First-principles data

compound; symmetry; system; functional; remark; result; measured
Sn2ZnMgO6; No. 146; -2.4% (0001) biaxial strain; PBE+D3(BJ); -; "energy relative to the unstrained cell 14.94 meV/atom; mean in-plane stress, positive in tension -8.658 GPa"; -
PbCd5Se6; P3m1; -; GLLB-SC; doubtful; hole mass (harmonic mean over directions) 1.747 m_e; -
Te11Se; No. 5; +2% (001) biaxial strain, out-of-plane dimension fixed; PBEsol; -; "mean distance to the nearest neighbour 2.837 Å; shortest distance from Te to its first shell of neighbours 2.685 Å; longest distance from Te to its first shell of neighbours 2.934 Å"; -
HgCoPb2O4; No. 123; -; PBEsol; -; magnetic moment 0.2 μB/atom; -
CdLi2SiS4; No. 82; -3% uniaxial deformation along [001], cell otherwise fixed; HSE06@PBE; -; calculated band gap 4.3 eV; unstrained CdLi2SiS4 (orthorhombic, Pmn21): band gap 3.76 eV
ordered CdS0.5Se0.5; -; freestanding sheet; HSE06@PBE; -; calculated smallest direct gap 2.672 eV; -
PtFe; No. 221; -; PET-OMat-S (machine-learned potential); not the ground state; volume 14 Å³/atom; PtFe (P4/mmm): volume 13.80 Å³/atom (diffraction)
ordered Ta0.5Nb0.5C; No. 123; -; PBE; -; volume 11 Å³/atom; -
NbZrSrBaO6; No. 216; -; AM05; -; calculated band gap 0.0 eV; -
zinc blende AlAs; No. 216; -; MACE-MPA-0 (machine-learned potential); -; "shear modulus (Hill average) 35.30 GPa; Young's modulus (Hill average) 93.10 GPa; energy relative to the wurtzite structure -0.32 meV/atom; Poisson's ratio (Hill average) 0.319; Vickers hardness (empirical estimate) 5.330 GPa; longitudinal speed of sound in a polycrystal 6.055 km/s"; shear modulus 44 GPa, Young's modulus 116 GPa, Poisson's ratio 0.26 (zincblende), Knoop hardness 5 GPa, longitudinal speed of sound 5.7 km/s (approximate, derived from GaAs/AlAs superlattice line frequencies with elastic model, along growth axis, Raman folded acoustic phonons)
simple cubic Bi; -; -; PET-MAD-S 1.6 (machine-learned potential); -; volume 34 Å³/atom; Bi (R-3m): volume 35.07 Å³/atom (78 K, diffraction)
Zn5AgNi4; No. 123; +1.5% uniaxial deformation along [110], cell otherwise fixed; LDA; -; density of states within about 0.2 eV of the Fermi level 0.364 states/eV per atom; -